Calculated properties

magnesium tungstate (MgWO4) (space group Cmcm) by PBEsol+U (remark: doubtful) => electron effective mass 4.50 m₀
HfNbSiGeO8 (space group Cm) by vdW-DF => computed band gap 0.00 eV
ordered K0.5Li0.5NbO3 (space group C2) by HSE06@PBE => computed minimum direct band gap 5.687 eV
In9Ga3Se6TeS5 (space group P31m), -1% biaxial strain in the (0001) plane by PBEsol+D3(BJ) => orientationally averaged effective hole mass (harmonic average) 0.228 m₀
FePdNi2 (space group Pmm2), applied [010]–[100] shear of +2.25% by PBEsol => total magnetic moment per atom 1.15 μ_B/atom
ordered Cd0.2Zn0.8S (space group I-4m2) by PBEsol => computed minimum direct band gap 1.729 eV [observed: Cd0.2Zn0.8S (alloy, F-43m): band gap 3.25 eV (film, 190 nm, optical absorption)]
KGaSe2 (space group I-42d) by HSEsol => computed minimum direct band gap 2.648 eV
SrPbTi2O6 (space group Pmm2), at 16 GPa by optB88-vdW (remark: doubtful) => computed band gap 2.04 eV [observed: Pb0.5Sr0.5TiO3 (alloy): optical gap 3.55 eV (film)]
ordered In0.5Ga0.5S (space group P6_3mc), in the InGaSe2 lattice by PBE+D3(BJ) => computed band gap 0.54 eV
ordered Sn0.25Si0.75O2 (space group C2), uniaxial [001] strain of -0.5% by LDA => unit-cell edge length a 7.011 Å, cell parameter along the b axis 6.947 Å, c-axis length 7.041 Å, volumetric mass density 3.205 g/cm3, average distance from each atom to its closest neighbor 1.645 Å, minimum first-shell distance around Si 1.612 Å
ZnSnBr6, atomically thin sheet, in the ZnGeBr6 lattice by HSE06@PBE => computed minimum direct band gap 3.187 eV
ZrSn2S3Se3 (space group P3m1) by rev-vdW-DF2 => average volume per atom 24.5 Å^3/atom